DFT results

Within HSEsol, neutral V_Se (next to 3 In and 3 Sb) in a sheet of InSbSe₃ (20 atoms/cell) is found to have a theoretical widest gap near the Fermi level of 0.897 eV and a theoretical gap between filled and empty levels of 0.897 eV.
Te_S (4-fold site) in V₄MgS₈ (#216) (substitution level 1/32) was studied in HSE06, where its theoretical widest gap near the Fermi level equals 0.902 eV, its theoretical gap between filled and empty levels equals 0.902 eV, its net spin moment of the cell equals 24 μB and its largest spin moment on one atom equals 1.771 μB.
BaGe₇P₁₂ (#148) was studied in HISS, where its theoretical widest gap near the Fermi level equals 1.944 eV, its theoretical gap between filled and empty levels equals 1.944 eV, its shear modulus (Hill average) equals 41.41 GPa, its Young's modulus (Hill average) equals 99.26 GPa, its elastic constant C11 equals 126.0 GPa and its elastic constant C12 equals 25.07 GPa. As measured, it has a band gap of 1.6 eV (powder, diffuse reflectance).
Ge_O (site 1 of 4) in Ga₄CaO₇ (#15) (substitution level 1/14) was studied in HSE06, where its theoretical widest gap near the Fermi level equals 2.151 eV and its theoretical gap between filled and empty levels equals 2.014 eV.